DFT results

Compound  Symmetry  Case  Method  Remark  Result  expt.
Fe2 Pd1 Pt1  No. 123  -  EAM (force field)  -  VRH shear modulus G 55.43 GPa; Hill Young's modulus E$_H$ 151.8 GPa; single-crystal elastic constant C11 256.1 GPa; single-crystal elastic constant C12 171.8 GPa; single-crystal elastic constant C13 178.4 GPa; single-crystal elastic constant C33 199.3 GPa  -
A15 V$_3$Ir  -  +1.2% (111) biaxial strain  PBEsol  -  minimum optical phonon frequency ω$_{min}$ at the Γ point (imaginary modes negative) 133.0 cm-1  -
As1 Li2 Mg2 Sb1  No. 99  -  HSE06  -  mean atomic volume 22 Å3/atom  -
Ga5P3As2  R3m  -  r2SCANh  -  theoretical min. direct gap 2.123 eV  GaP0.6As0.4 (alloy, F-43m): smallest direct gap 2.16 eV (polycrystal, 1e+17 carriers per cm³, 300 K, electroreflectance)
In1 N3 Sc1 Y1  No. 156  -  SG4  without LO-TO splitting  highest optical phonon frequency at Γ 586 cm-1  -
In2 Zn1  No. 140  -  r2SCAN  -  mean atomic volume 22 Å3/atom  -
N1 Sc2  No. 186  +1.2% (11$\bar{2}$0) biaxial strain  PBEsol  -  minimum optical phonon frequency ω$_{min}$ at the Γ point (imaginary modes negative) 50.06 cm-1  -
Cu1 Nb3 Ru4  No. 139  -2.4% (001) biaxial strain  PBEsol  -  minimum optical phonon frequency ω$_{min}$ at the Γ point (imaginary modes negative) 105.7 cm-1  -
Ge2 S1 Te1  No. 8  +1.5% (100) biaxial strain  B3PW91  -  theoretical bandgap 1.3 eV  -
Cs2AuAs  Cmcm  at 6 GPa  HISS+SOC  -  theoretical bandgap 1.2 eV  -
H4 K3 Pd2 Rb1  No. 38  -  MACE-MPA-0 (machine-learned potential)  -  E$_f$ -0.3 eV/atom  -
Ba2 O1 Te1  No. 129  +1.5% shear deformation between [001] and [100]  r2SCAN  -  mean NN distance 2.791 Å; shortest center-to-vertex distance in the O coordination polyhedron 2.445 Å; first-shell O bond distance (max.) 2.702 Å  -
Al4 In3 Sb7  No. 160  -  HSE06  -  mean atomic volume 32 Å3/atom  -
As2 Ga2 Nb1 Ti1  No. 99  -  r2SCAN  -  N(E) within ~0.2 eV of E$_F$ 0.458 states/eV per atom  -
Li5 O4 Y1  No. 12  -  PBEsol  -  minimum optical phonon frequency ω$_{min}$ at the Γ point (imaginary modes negative) -100.6 cm-1; relative permittivity ε$_r$ (electronic contribution, averaged over directions) 3.549; polarization-averaged long-wavelength refractive index 1.884  -
Si1 Ta1 Zr1  No. 69  -  PET-OMAD-S (machine-learned potential)  -  minimum optical phonon frequency ω$_{min}$ at the Γ point (imaginary modes negative) 105.0 cm-1  -
TiIrCu4  F-43m  -  PET-MAD-S 1.6 (machine-learned potential)  -  bulk modulus B$_0$ 184 GPa  -
Be1 Bi4 Ge2 Zn1  No. 82  -  LDA  -  N(E) within ~0.2 eV of E$_F$ 0.114 states/eV per atom  -
Hf2C  P-3m1  -  BEEF-vdW  -  mean atomic volume 16 Å3/atom  -
Mo2 S1 Se2 Te1  No. 160  -1.2% (0001) biaxial strain  r2SCAN+D3(BJ)  -  relative change in the (0001) interplanar spacing 0.718 %  -
As2 Cd1 Sn2  No. 166  -  PBEsol  -  single-crystal elastic constant C33 81.91 GPa; single-crystal elastic constant C44 23.44 GPa; Poisson's ratio (Voigt–Reuss–Hill average) 0.306; polycrystalline longitudinal sound velocity 3.655 km s⁻¹; aggregate shear-wave velocity V$_S$ 1.932 km s⁻¹; Debye temperature from elastic constants 223.0 K  -
BaSrSn2N4  I-4  -  r2SCAN+rVV10  -  theoretical min. direct gap 1.666 eV  -
Cd4 S2 Se1 Te1  No. 6  -  PBEsol  -  E$_f$ -0.5 eV/atom  -
Ta2AlC MAX phase  P63/mmc  +2.4% biaxial strain in the (10-10) plane, other dimensions held  PBEsol  without LO-TO splitting  highest optical phonon frequency at Γ 667 cm-1  -
Al2 Mg1 Pd1 Pt2 Zr3  No. 38  -  PBEsol  -  minimum optical phonon frequency ω$_{min}$ at the Γ point (imaginary modes negative) 100.7 cm-1  -
Ag1 La2 Sn3  No. 8  -  HSE06  -  theoretical bandgap 0.0 eV  -
Hf1 O4 Sn1  No. 47  -  MACE-MPA-0+D3(BJ) (machine-learned potential)  -  mean atomic volume 13 Å3/atom  -
Cd3 Cs2 S8 Zr2  No. 2  -  PBEsol  -  mean atomic volume 28 Å3/atom  -
ZrIrRhIn  I-4m2  -  PBEsol  -  electron-phonon resistivity at 300 K 10 uOhm cm  -
Ge1 O6 Sc2 Zn1  No. 146  +3.6% shear deformation between [11$\bar{2}$0] and [1$\bar{1}$00]  HSE06  -  theoretical min. direct gap 5.271 eV  -
Cd2 In1 K1 Se2 Te2  No. 42  -  r2SCAN+D3(BJ)-ATM  doubtful: the cell and its end members may not have kept one structure  energy of mixing ΔE$_{mix}$ (reference states: KCd$_2$InSe$_4$ and KCd$_2$InTe$_4$, both in space group I$\bar{4}$2m) -9.999 meV per atom  -
solid hydrogen peroxide (HO)  P41212  at 6 GPa  r2SCAN+D3(BJ)  -  mean atomic volume 6 Å3/atom  HO (P41212) at ambient pressure: volume 8.24 Å³/atom (diffraction)